{"compound": "trigonal MgZnO2", "space_group": "P3m1", "system": "at 3 GPa", "method": "GGA-PBEsol", "cell volume per atom [Å3/atom]": 11.6}
{"compound": "trigonal In3GaSb2As2", "space_group": "P3m1", "method": "GGA-PBEsol", "cell volume per atom [Å3/atom]": 30.0}
{"compound": "tetragonal Cs2NiO2", "space_group": "I4/mmm", "system": "biaxial ε∥ = -2.4%, (001) plane", "method": "GGA-PBEsol", "cell volume per atom [Å3/atom]": 24.6}
{"compound": "ScAlN2", "space_group": "C2/m", "method": "GGA-PBE", "cell volume per atom [Å3/atom]": 11.7}
{"compound": "orthorhombic Sn2GeSiO8", "space_group": "Cmm2", "system": "biaxial ε∥ = +2%, (001) plane", "method": "rigid-ion Morse (force field)", "cell volume per atom [Å3/atom]": 10.7}
{"compound": "cubic CoFe2O4", "space_group": "Fd-3m", "system": "biaxial ε∥ = +1.5%, (001) plane", "method": "SevenNet-0 (machine-learned potential)", "cell volume per atom [Å3/atom]": 11.3}
{"compound": "rhombohedral PtAl", "space_group": "R-3m", "method": "GGA-PBEsol", "cell volume per atom [Å3/atom]": 14.7}
{"compound": "orthorhombic K2PbPBr", "space_group": "Cmmm", "method": "GGA-PBE", "cell volume per atom [Å3/atom]": 36.9}
{"compound": "cubic MgHgF3", "space_group": "Pm-3m", "method": "GGA-PBEsol", "cell volume per atom [Å3/atom]": 12.7}
{"compound": "cubic MoRu2Al", "space_group": "Fm-3m", "method": "GGA-PBE", "cell volume per atom [Å3/atom]": 14.3}
{"compound": "rhombohedral AgCu2Al", "space_group": "R-3m", "system": "at 8 GPa", "method": "EAM (force field)", "cell volume per atom [Å3/atom]": 13.5}
{"compound": "ScKO2", "space_group": "P63/mmc", "system": "at 1.5 GPa", "method": "SCAN", "cell volume per atom [Å3/atom]": 15.4}
{"compound": "tetragonal Ga2AlPAs2", "space_group": "I-4m2", "method": "PBEsol+D3(BJ)", "cell volume per atom [Å3/atom]": 21.6}
{"compound": "α-Sn2P2O7", "space_group": "P21/c", "system": "biaxial ε∥ = -1%, (001) plane", "experiment": "unstrained Sn2P2O7 (P-1): volume 15.19 Å³/atom (293 K, diffraction)", "method": "MACE-MPA-0 (machine-learned potential)", "cell volume per atom [Å3/atom]": 16.2}
{"compound": "rock-salt SnTe", "experiment": "volume 31.11 Å³/atom (diffraction)", "method": "GGA-PBEsol", "cell volume per atom [Å3/atom]": 31.1}
{"compound": "rhombohedral LaTiO3", "space_group": "R-3c", "system": "at 2 GPa", "experiment": "LaTiO3 (Pm-3m) at ambient pressure: volume 12.05 Å³/atom (diffraction)", "method": "DFT-LDA", "cell volume per atom [Å3/atom]": 11.6}
{"compound": "monoclinic MnZn2O3", "space_group": "Cm", "method": "SevenNet-l3i5 (machine-learned potential)", "cell volume per atom [Å3/atom]": 13.0}
{"compound": "orthorhombic HfTiSi2O8", "space_group": "Pmmm", "system": "biaxial ε∥ = -3%, (010) plane", "method": "r2SCAN meta-GGA", "cell volume per atom [Å3/atom]": 9.2}
{"compound": "trigonal Rb2Li2TeSe3", "space_group": "P3m1", "system": "at 0.5 GPa", "method": "PBE+D3(BJ)", "cell volume per atom [Å3/atom]": 30.2}
{"compound": "tetragonal CuSn5O6", "space_group": "P4mm", "system": "biaxial ε∥ = -1.2%, (001) plane", "method": "DFT-LDA", "cell volume per atom [Å3/atom]": 15.8}
{"compound": "hcp Cd", "space_group": "P63/mmc", "experiment": "volume 21.59 Å³/atom (diffraction)", "method": "GGA-PBEsol", "cell volume per atom [Å3/atom]": 21.1}
{"compound": "rock-salt NbC", "space_group": "Fm-3m", "experiment": "volume 11.16 Å³/atom (diffraction)", "method": "GGA-PBE", "cell volume per atom [Å3/atom]": 11.2}
{"compound": "tetragonal YSc2InN4", "space_group": "I-4m2", "system": "biaxial ε∥ = -2%, (001) plane", "method": "MACE-MPA-0+D3(BJ) (machine-learned potential)", "cell volume per atom [Å3/atom]": 12.1}
{"compound": "orthorhombic Ga3SbAs2", "space_group": "Imm2", "method": "GGA-PBEsol", "cell volume per atom [Å3/atom]": 24.5}
{"compound": "alpha-Ge", "experiment": "volume 22.64 Å³/atom (298 K, diffraction)", "method": "GFN1-xTB (tight binding)", "cell volume per atom [Å3/atom]": 24.4}
{"compound": "tetragonal BaAl2", "space_group": "P4/nmm", "method": "GGA-PBE", "cell volume per atom [Å3/atom]": 29.8}
{"compound": "orthorhombic Ta2W2C3N", "space_group": "Fmm2", "system": "biaxial ε∥ = -4.5%, (001) plane", "method": "GGA-PBE", "cell volume per atom [Å3/atom]": 10.2}
{"compound": "rhombohedral Al4C3", "system": "biaxial ε∥ = +1.5%, (0001) plane", "experiment": "unstrained Al4C3 (R-3m): volume 11.42 Å³/atom (diffraction)", "method": "r2SCAN meta-GGA", "cell volume per atom [Å3/atom]": 11.7}
{"compound": "beta-CoAl", "system": "+0.75% [001] uniaxial strain", "method": "GGA-PBEsol", "cell volume per atom [Å3/atom]": 11.3}
{"compound": "orthorhombic CoNi3B2", "space_group": "Fmm2", "system": "+3% [001] uniaxial strain", "method": "PET-OMat-S (machine-learned potential)", "cell volume per atom [Å3/atom]": 8.8}
{"compound": "rhombohedral SnSi4C3Ge2", "space_group": "R3m", "method": "GGA-PBE", "cell volume per atom [Å3/atom]": 15.8}
{"compound": "trigonal Mo2Se3Te", "space_group": "P3m1", "system": "+0.5% [11-20] uniaxial strain", "method": "SevenNet-0+D3(BJ) (machine-learned potential)", "cell volume per atom [Å3/atom]": 21.2}